Calculations on CuHg2TeO6 in C2/m with r2SCAN+U yield a heat of formation of -0.81 eV/atom.
With r²SCAN, we obtain for TiPt2Zn2 in Cmmm a theoretical band-gap energy (incl. SOC) of 0.00 eV.
Calculations on LaMnCuGe2 in I-4m2 with r²SCAN yield a slope of ln(magnetic moment) vs. ln(volume) of 0.41 and a bulk modulus (K) of 90.7 GPa.
Calculations on Ag2VO(P2O7) in P21/c with r2SCAN+U yield an atomic volume of 12.6 Å³/atom. When it is measured, the volume is 12.59 Å³/atom (25 K, diffraction).
With r²SCAN, we obtain for La3ZnGa in Cmcm a μ0M of 0.091 T and a spin polarisation at the Fermi level of 27 %.
Calculations on Na3Sr2TcO6 in C2/m with r²SCAN yield an E(VB) − E(VB−1) in the spin channel of the valence-band maximum of 0.00 eV.
Calculations on Bi2V3S6 in P63/mcm with r²SCAN yield a n(S 3p) per atom summed over filled states of 4.5 and an occupied S 3p band center relative to the Fermi level of -3.79 eV.
Calculations on Y2SiBr2 in R-3m with r2SCAN+rVV10 yield a shortest Y–Si distance of 2.85 angstrom and a shortest Y–Br distance of 2.95 angstrom.
With r²SCAN, we obtain for CaMgNi3B in P6/mmm an atomic volume of 13.8 Å³/atom.
With r²SCAN, we obtain for CaAu4Al4 in P42/nmc an atomic volume of 19.2 Å³/atom.
Calculations on TlLa2FeO6 in P21/c with r2SCAN+U yield a Bader partial charge averaged over Tl sites of 1.54 e, a Bader partial charge averaged over La sites of 2.16 e, a Bader partial charge averaged over Fe sites of 1.91 e and a Bader partial charge averaged over O sites of -1.29 e.
Calculations on NaAgPuI6 in P312 with r2SCAN+rVV10 yield a heat of formation of -0.98 eV/atom.